Simulation summary

Calculations on rhombohedral C8 Ge1 Si4 Sn3 (space group #160) with PBEsol yield a volume of 12.6 Å³ per atom.
Calculations on trigonal As1 In3 Sb2 (space group #164) with PBEsol yield a volume of 25.8 Å³ per atom.
With r²SCAN+D3(BJ)-ATM, we obtain for Hg2ZnTeS2 (space group Imm2) a volume of 26.3 Å³ per atom.
With SevenNet-0 (machine-learned potential), we obtain for RuCoSi2 (space group P21) a volume of 12.1 Å³ per atom.
Calculations on Sn3Si11C2 (space group Cm) with PBE yield a volume of 20.2 Å³ per atom.
With LDA, we obtain for tetragonal Cd1 Se2 Zn1 (space group #115) a volume of 22.4 Å³ per atom.
With PBE, we obtain for cubic Mn1 S1 (space group #225) (remark: doubtful) a volume of 16.9 Å³ per atom. When Mn1 S1 (F-43m) is measured, the volume is 21.95 Å³/atom (diffraction).
Calculations on MnP-type PdSi (space group #62) with PBE yield a volume of 15.0 Å³ per atom. In experiments on PdSi (Pnma), the volume is 14.51 Å³/atom (diffraction).
Calculations on D03 FeCo3 with PBE yield a volume of 11.2 Å³ per atom.
With PBE, we obtain for Cs2NaTaS4 (space group Fddd) a volume of 36.7 Å³ per atom.
Calculations on monoclinic Cl1 In1 S4 Sb2 (space group #12) with PET-OMAD-S+D3(BJ) (machine-learned potential) yield a volume of 22.4 Å³ per atom. Experiment gives Cl1 In1 S4 Sb2 (C2/m) a volume of 24.32 Å³/atom (293 K, diffraction).
Calculations on orthorhombic Ba1 Te6 Zr1 (space group #38) with PBE+D3(BJ) yield a volume of 30.4 Å³ per atom.
With PET-OMat-S (machine-learned potential), we obtain for NiAs-type NiBi a volume of 19.6 Å³ per atom.
Calculations on orthorhombic Ge1 O8 Si1 Sn2 (space group #47) with MACE-MPA-0 (machine-learned potential) yield a volume of 10.8 Å³ per atom.
Calculations on orthorhombic Ge1 Si1 Th2 (space group #26) with r²SCAN yield a volume of 25.1 Å³ per atom.
With MACE-MPA-0 (machine-learned potential), we obtain for Sc4AlInN6 (space group Cmmm) a volume of 11.3 Å³ per atom.
Calculations on cubic Se (space group #221) with PET-OMat-S (machine-learned potential) yield a volume of 22.8 Å³ per atom. In experiments on Se (P21/c), the volume is 29.81 Å³/atom (299 K, diffraction).
With rigid-ion Morse (force field), we obtain for SnSiO4 (space group I41/amd) a volume of 10.7 Å³ per atom.
Calculations on rhombohedral Bi1 O6 Ru2 Ti1 (space group #146) with PBE yield a volume of 12.0 Å³ per atom.
With PBEsol, we obtain for tetragonal Co1 H2 Ni1 (space group #123) a volume of 6.2 Å³ per atom.
Calculations on K4ZnAs2 (space group R-3m) with r²SCAN yield a volume of 36.4 Å³ per atom. As measured, K4ZnAs2 (R-3m) has a volume of 36.67 Å³/atom (293 K, diffraction).
Calculations on hexagonal As1 Ca1 Li1 (space group #189) with PBE yield a volume of 21.1 Å³ per atom.
Calculations on monoclinic Al6 Ga2 Se5 Te3 (space group #6) with r²SCAN+D3(BJ) yield a volume of 27.1 Å³ per atom.
Calculations on Pb3GeTeSe3 (space group Cm) with PET-MAD-S 1.6 (machine-learned potential) yield a volume of 30.7 Å³ per atom.